DFT results

Formula	Symmetry	Case	Theory	Remark	ΔEf [eV per atom]	experiment
AgCu2Sn	P-6m2	-	r2SCAN+D3(BJ)	doubtful: it includes the strain energy of another functional's geometry	0.23	-
WMoS4	Cm	-	PET-OMat-S+D3(BJ) (machine-learned potential)	-	-0.98	-
ordered HgSe₀.₇₅S₀.₂₅	P4̄3m	-	AM05	-	-0.28	-
InGaSeTe	P3m1	-	PET-OMat-S+D3(BJ) (machine-learned potential)	-	-0.39	-
Ni₂PtIrCo₄Si₈	Cm	-	r²SCAN	doubtful: it includes the strain energy of another functional's geometry	-0.52	-
Co₂NiSiGe	P3m1	-	GGA-PBEsol	-	-0.36	-
GST-124	R3m	-	SevenNet-l3i5 (machine-learned potential)	doubtful: it includes the strain energy of another functional's geometry	-0.12	GeSb2Te4 (phase not stated): formation enthalpy -92 kJ/mol
ordered Sc₀.₅Al₀.₅N	Pna2₁	-	r²SCAN	-	-1.74	-
Sb₂Se₂Te	R3̄m	-	r2SCAN+D4	-	-0.20	-
KMg4AsO3	P-6m2	-	SevenNet-0 (machine-learned potential)	-	-1.69	-
Ge₂Si	C2/m	-	PET-OMat-S (machine-learned potential)	-	0.01	-
wurtzite GaN	P63mc	-	revPBE+D3(BJ)	doubtful: it includes the strain energy of another functional's geometry	-0.66	formation enthalpy -100 kJ/mol
HfTaTe4	P2/m	-	PBE+D3(BJ)	-	-0.56	-
WPO₅	P4/nmm	-	GGA-PBEsol	-	-2.17	-
NaYAsBr	R3m	-	LDA	-	-1.43	-
Pb₈C₆SnGe	F4̄3m	-	r²SCAN	doubtful: it includes the strain energy of another functional's geometry	1.30	-
GaIn2H9	P-3m1	-	PET-MAD-S 1.6 (machine-learned potential)	-	0.29	-
Al₂Ga₂NAsP₂	Pm	-	GGA-PBE	-	-0.35	-
MgZn3SnSiO8	R3m	-	r2SCAN+D3(BJ)-ATM	-	-2.11	-
NbTaCN	P3m1	-	GGA-PBEsol	-	-0.97	-
SnTiBa₂O₆	Fm3̄m	-	GGA-PBE	doubtful: it includes the strain energy of another functional's geometry	-2.56	-
VRu2IrO8	Pm	-	r²SCAN	doubtful: it includes the strain energy of another functional's geometry	-1.46	-
cementite-type Pd₃P	-	-	SevenNet-0 (machine-learned potential)	-	-0.47	-
GeSiCSn	Cm	-	r²SCAN	-	0.42	-
ordered InSe₀.₅S₀.₅	Pmn2₁	-	GGA-PBEsol	-	-0.50	-
ordered In₀.₅Ga₀.₅N	P3m1	-	GGA-PBEsol	-	-0.25	-
ScBiAl2O6	P42/mcm	-	GGA-PBEsol	-	-2.65	-
AlIn3GaP3As2	Pm	-	GGA-PBE	doubtful: it includes the strain energy of another functional's geometry	-0.30	-
Pb4SnSe5	R-3m	-	GGA-PBEsol	-	-0.52	-
Al₂Ga	I4/mmm	-	PBE+D2	doubtful: it includes the strain energy of another functional's geometry	0.03	-
BiSbTe₃	P2/m	isolated sheet, layer number N = 1	SevenNet-0+D3(BJ) (machine-learned potential)	-	-0.11	-
NbTa₂Sb	Ama2	-	MACE-MPA-0 (machine-learned potential)	-	-0.17	-